Compound  Symmetry  System  observed  Functional  Remark  Highest-frequency Γ mode without LO–TO splitting [cm^-1]
chalcopyrite CdGeP$_2$  I-42d  -  -  optB88-vdW  without LO-TO splitting  353
BaIrNiCu  R3m  +1.6% biaxial strain in the (0001) plane, other dimensions held  -  PET-OMat-S (machine-learned potential)  without LO-TO splitting  211
δ-HfN  -  strained +1.8% in shear between [110] and [001]  -  r²SCAN  without LO-TO splitting  494
YAg$_2$Zn$_2$  I4/mmm  biaxially strained by +1.2% in the (110) plane  -  HSE  without LO-TO splitting  215
BeO  P4$_2$/mnm  uniaxial [110] strain of +2%  unstrained BeO (bromellite, P63mc): highest zone-centre phonon 1097 cm⁻¹ (Raman)  PET-MAD-S 1.6 (machine-learned potential)  without LO-TO splitting  988
beta-cristobalite-type GeO$_2$  I-42d  biaxially strained by +2% in the (001) plane  unstrained GeO2 (rutile, P42/mnm): highest zone-centre phonon 870 cm⁻¹ (single crystal, nonpolarized backscattering Raman)  GGA-PBEsol  without LO-TO splitting  910
InGaAl3N5  R3m  -1.5% biaxial strain in the (0001) plane  -  r²SCAN  without LO-TO splitting  874
Rh2CuSi  Fm-3m  -  -  r²SCAN  without LO-TO splitting  263